DFT results

Compound & Space group & System & Theory & Remark & Result & expt. \\
\hline
Ni3RuY4 & I4/mmm & - & r2SCAN+SOC & - & DOS within ~0.4 eV of E_F 0.594 states/eV per atom & - \\
PoZr & P6_3/mmc & +1.5% uniaxial strain along [1-100] & PBEsol & - & minimum optical phonon frequency ω_min at the Γ point (imaginary modes negative) 92.58 cm-1 & - \\
Co7V3 & C2/m & -1% biaxial strain in the (100) plane & SCAN+rVV10 & - & calculated band gap E_g 0.00 eV & - \\
TaW7 & P4/mmm & +1% biaxial strain in the (100) plane & N12 & - & cell volume per atom 16.1 Å³/atom & - \\
CoSi3Zr2 & P6_3/mmc & - & PBEsol & - & E_form -0.82 eV atom⁻¹ & - \\
C2N2 & Pbca & -1% biaxial strain in the (001) plane & r2SCAN+D4 & - & calculated band gap E_g 5.18 eV & - \\
GeO6TaY & P312 & - & SevenNet-l3i5 (machine-learned potential) & - & bulk elastic modulus 153 GPa & - \\
NiAs-type niobium monosulfide & - & -3% uniaxial strain along [1-100] & PBEsol & - & cell volume per atom 15.0 Å³/atom & unstrained NbS (P63/mmc): volume 15.42 Å³/atom (diffraction) \\
Mg2O3V & Immm & +2% uniaxial strain along [010] & PBEsol+U & - & highest spin moment of any atom 2.472 μ_B & - \\
FePt4Zn & P4/mmm & - & LDA & - & minimum optical phonon frequency ω_min at the Γ point (imaginary modes negative) 61.15 cm-1 & - \\
Nb2WReS8 & Amm2 & - & PET-OMat-S (machine-learned potential) & doubtful: it includes the strain energy of another functional's geometry & total energy minus that of the Pmm2 configuration in which 0% of pairs are unlike -57.56 meV atom⁻¹ & - \\
UNiP2 & P4/nmm & +1.5% biaxial strain in the (001) plane, other dimensions held & LDA & - & calculated band gap E_g 0.00 eV & - \\
Ge2PbSnTi4 & P2/m & - & HSE06 & - & minimum optical phonon frequency ω_min at the Γ point (imaginary modes negative) 60.79 cm-1 & - \\
Cd5MnPt6 & Immm & - & PBEsol & - & DOS within ~0.4 eV of E_F 0.298 states/eV per atom; degree of spin polarisation around E_F -0.74 %; G_H 59.05 GPa; Young's modulus (Voigt–Reuss–Hill average) 158.9 GPa; highest spin moment of any atom 3.933 μ_B; Poisson's ratio (Voigt–Reuss–Hill average) 0.346 & - \\
Cl4Sb4Se3Te & P3m1 & -0.8% biaxial strain in the (0001) plane & BEEF-vdW & - & strain energy E_s 0.616 meV atom⁻¹; avg. in-plane stress (+ = tension) -0.361 GPa & - \\
BiCaK & P4/nmm & - & PBEsol & - & cell volume per atom 39.7 Å³/atom & - \\
Fe3Sn2 & R-3m & at 1.5 GPa & r²SCAN & - & total magnetic moment per atom 1.37 μB/atom & Fe3Sn2 (R-3m) at ambient pressure: net moment 1.18 μB/atom (roughly, at 5 K) \\
BaO4PbSn & Cmc2_1 & - & HSE06 & - & calculated band gap E_g 4.08 eV & - \\
hexagonal strontium nickelate & P6_3/mmc & +2.4% biaxial strain in the (11-20) plane & HSE06 & doubtful & effective mass of electrons 1.31 mₑ & - \\
Al3La2Zn5 & P-4m2 & at 1.5 GPa & SOGGA & doubtful & DOS within ~0.2 eV of E_F 0.382 states/eV per atom & - \\
CdPbSSe & R-3m & - & AM05 & - & hole conductivity effective mass (directional harmonic mean) 0.418 mₑ & - \\
Rb2CuMnCl6 & P-3m1 & - & r²SCAN & doubtful & total magnetic moment per atom 0.55 μB/atom & - \\
Cu2O3Sr & Cmmm & +3% uniaxial strain along [001] & r²SCAN & - & cell volume per atom 13.6 Å³/atom & - \\
Au4Bi4Cu & I-42m & at 6 GPa & HSE06 & - & DOS within ~0.2 eV of E_F 0.372 states/eV per atom & - \\